{"formula": "BaCuSe2", "case": "(001) slab, thickness: approx. 9 Å, indexing: ordered cell", "xc": "HSE06", "workfunction [eV]": 5.4}
{"formula": "Al3PAsSb", "sg": "P3m1", "case": "Si_As (site 1 of 2), 1-in-8 replacement", "xc": "LDA", "remark": "doubtful: it includes the strain energy of another functional's geometry", "ΔE_sub [eV]": 1.6}
{"formula": "RhPt3", "sg": "P4/mmm", "case": "(110) slab, 5.8 Å slab", "xc": "LDA", "DOS within ~0.2 eV of EF [states/eV per atom]": 1.919}
{"formula": "CrPt5", "sg": "P4/mmm", "case": "(110) slab, 3.8 Å slab", "xc": "HSE06", "remark": "doubtful", "workfunction [eV]": 5.5}
{"formula": "B2S2O9", "sg": "C2", "xc": "HSE06+D3", "cell length a [Å]": 7.771, "b-axis lattice constant [Å]": 4.190, "cell length c [Å]": 8.664, "mass per unit volume [g/cc]": 2.713, "⟨dNN⟩ [Å]": 1.434, "β (conventional cell) [°]": 94.45, "experiment": "a = 7.76, b = 4.166, c = 8.613 Å (quoted from Logemann and Wickleder, on the paper's own axes)"}
{"formula": "Ga7AlSe5S3", "sg": "P3m1", "case": "neutral S vacancy (site 2 of 3), 48-atom cell, from the pure elements", "xc": "r2SCAN+D3(BJ)", "formation energy E_f [eV]": 3.7}
{"formula": "TiO2-II", "sg": "Pbcn", "case": "Lu substituting for Ti, 1 in 16", "xc": "HSE06", "calculated largest Eg near the Fermi energy [eV]": 3.694, "calculated HOMO-LUMO energy gap ΔEHL [eV]": 0.156, "total spin moment per cell [μB]": 1, "max. atomic spin moment ms [μB]": 0.311, "experiment": "TiO2 (Pbcn): band gap 3.18 eV (powder, nanostructure, valence-loss EELS and UV-VIS diffuse reflectance)"}
{"formula": "Mg2Au3Ag3", "sg": "Immm", "case": "(010) slab, 9.6 Å slab", "xc": "optB88-vdW", "remark": "doubtful", "DOS within ~0.2 eV of EF [states/eV per atom]": 0.313}